Computed values

hybrid DFT (HSE06) run on Sc4InAl2N7 (R-3m) finished: heat of formation = -1.4 eV atom⁻¹
DFT (r2SCAN) run on VGeO4 (I4_1md) finished: heat of formation = -2.3 eV atom⁻¹
PET-MAD-S 1.6 (machine-learned potential) run on AgAu3Hg4Se4 (P-1) finished: heat of formation = -0.2 eV atom⁻¹
PET-OMAD-S (machine-learned potential) run on Ti2Mo3Si4 (P2_1/c) finished: heat of formation = -0.6 eV atom⁻¹
DFT (r2SCAN) run on Ta6FeAl2 (P-62m) finished: heat of formation = -0.2 eV atom⁻¹
DFT (r2SCAN) run on Pb6Sn6S8TeSe3 (Cm) (remark: doubtful: it includes the strain energy of another functional's geometry) finished: heat of formation = -0.5 eV atom⁻¹
PET-MAD-S 1.6 (machine-learned potential) run on Sr4In2Ga (R-3m) finished: heat of formation = -0.4 eV atom⁻¹
SevenNet-l3i5 (machine-learned potential) run on ordered Cd0.375Zn0.625O (Pm) finished: heat of formation = -1.2 eV atom⁻¹
MACE-MPA-0 (machine-learned potential) run on Ta4NbTe4 (I4/m) finished: heat of formation = -0.2 eV atom⁻¹
DFT (r2SCAN) run on Y4Ni4Ga (C2/m) finished: heat of formation = -0.5 eV atom⁻¹
DFT (r2SCAN) run on CdIn2SnAs2P2 (Fmm2) finished: heat of formation = -0.3 eV atom⁻¹
DFT-LDA run on Ir2Sn3 (C2/c) (remark: doubtful: it includes the strain energy of another functional's geometry) finished: heat of formation = -0.1 eV atom⁻¹
PET-OMAD-S (machine-learned potential) run on ordered In0.5Ga0.5S (C2/c) finished: heat of formation = -0.6 eV atom⁻¹
DFT (r2SCAN) run on NaGdSe2 (R-3m) finished: heat of formation = -2.0 eV atom⁻¹
DFT (PBEsol) run on Au3Zn7Cu (Cm) finished: heat of formation = -0.2 eV atom⁻¹
optB88-vdW run on ordered Hf0.5Zr0.5N (P-6m2) (remark: doubtful: it includes the strain energy of another functional's geometry) finished: heat of formation = -2.1 eV atom⁻¹
SOGGA run on PbTiO3 (C2/m) (remark: doubtful: it includes the strain energy of another functional's geometry) finished: heat of formation = -2.3 eV atom⁻¹ [observed: PbTiO3 (P4mm): formation enthalpy = -1194 kJ/mol (298 K, Kubaschewski's thermochemical tables)]
PET-MAD-S 1.6 (machine-learned potential) run on Y4PoTe3 (Pm-3m) finished: heat of formation = -1.4 eV atom⁻¹
DFT (r2SCAN) run on MnCoPtNi6 (Cm) (remark: doubtful: it includes the strain energy of another functional's geometry) finished: heat of formation = -0.1 eV atom⁻¹
DFT (PBEsol) run on Mg3Pd2In (P4/mmm) finished: heat of formation = -0.5 eV atom⁻¹
DFT (PBEsol) run on LaPd2Ga2 (P4/nmm) finished: heat of formation = -0.8 eV atom⁻¹
MS-B86bl run on ordered InSe0.5S0.5 (P6_3mc), 2D sheet, 1 layer thick (remark: doubtful: it includes the strain energy of another functional's geometry) finished: heat of formation = -0.5 eV atom⁻¹
GAM run on Ta5Ga3 (I4/mcm) (remark: doubtful: it includes the strain energy of another functional's geometry) finished: heat of formation = -0.4 eV atom⁻¹ [observed: formation enthalpy = -226.4 kJ/mol (powder, direct synthesis calorimetry at 1373 K)]
DFT (PBEsol) run on MgHg2Zn2Te5 (Imm2) finished: heat of formation = -0.4 eV atom⁻¹
DFT (PBEsol) run on W4Co8Ni3Pt (I4/mmm) finished: heat of formation = -0.1 eV atom⁻¹
r²SCAN+SOC run on Sr3MgIn (Cmcm) finished: heat of formation = -0.3 eV atom⁻¹
DFT (PBEsol) run on Bi3InS6 (P2_1/m) finished: heat of formation = -0.4 eV atom⁻¹
DFT (PBEsol) run on TaRh2 (Pnma) (remark: doubtful: it relaxed to a cell whose proportions differ from the given one's by over 8%) finished: heat of formation = -0.6 eV atom⁻¹
hybrid DFT (HSE06) run on TiV3 (Cmcm) (remark: doubtful: it includes the strain energy of another functional's geometry) finished: heat of formation = 0.1 eV atom⁻¹
hybrid DFT (HSE06) run on In2SiS3 (P-1), 2D sheet, 1 layer thick (remark: doubtful: it includes the strain energy of another functional's geometry) finished: heat of formation = -0.5 eV atom⁻¹
hybrid DFT (HSE06) run on ordered Ta3W0.5Mo0.5 (I4/mmm) (remark: doubtful: it includes the strain energy of another functional's geometry) finished: heat of formation = -0.1 eV atom⁻¹
DFT (r2SCAN) run on PdNiCuIn2 (P3m1) finished: heat of formation = -0.2 eV atom⁻¹